First-principles data

MgCdZn2O4 (P3m1)
functional: DFT-PBE
lattice parameter a: 3.356 Å
unit-cell parameter c: 10.94 Å
mass per unit volume: 5.158 g/cm3
average nearest-neighbor distance: 2.015 Å
shortest interatomic distance: 1.978 Å

LaRu2P2 (I4/mmm, tetragonal)
functional: DFT-PBEsol
lattice parameter a: 4.019 Å
unit-cell parameter c: 10.58 Å
mass per unit volume: 7.832 g/cm3
average nearest-neighbor distance: 2.498 Å
shortest interatomic distance: 2.321 Å
experimental value: a = 4.025, c = 10.662 Å (ThCr2Si2-type tetragonal, powder X-ray diffraction)

cubic gallium monophosphide, As_P, 1 out of 16
functional: DFT-PBEsol
lattice parameter a: 5.449 Å
⟨d⟩ from the doped site to its 4 NNs: 2.424 Å
relative change in volume per atom: 0.743 %

InAl2BSb4 (R3m, rhombohedral), Si_B, 1 out of 4
functional: DFT (LDA)
lattice parameter a: 4.275 Å
unit-cell parameter c: 41.73 Å
⟨d⟩ from the doped site to its 4 NNs: 2.734 Å
relative change in volume per atom: 2.280 %

CsCNS (Pnma, orthorhombic), B_C, 1 out of 8
functional: DFT-PBEsol
lattice parameter a: 7.931 Å
b-axis lattice constant: 6.242 Å
unit-cell parameter c: 8.274 Å
mean shortest interatomic distance from the doping site: 1.316 Å
relative change in volume per atom: -0.078 %

copper chromium disulfide (R3m, rhombohedral)
functional: DFT-r2SCAN
lattice parameter a: 3.511 Å
unit-cell parameter c: 18.34 Å
experimental value: a = 3.48, c = 18.68 Å (layered rhombohedral R3m, powder XRD)

skippenite (Bi2Se2Te) (R-3m)
functional: PBE+D3(BJ)
lattice parameter a: 4.231 Å
unit-cell parameter c: 29.17 Å
experimental value: a = 4.183, c = 29.12 Å (skippenite)

2H-SnS2 (P-3m1), under -2.4% of biaxial strain in the (0001) plane
functional: PBE+D3(BJ)
lattice parameter a: 3.579 Å
unit-cell parameter c: 5.916 Å
experimental value: unstrained SnS2 (hexagonal, P-3m1): a = 3.648, c = 5.899 Å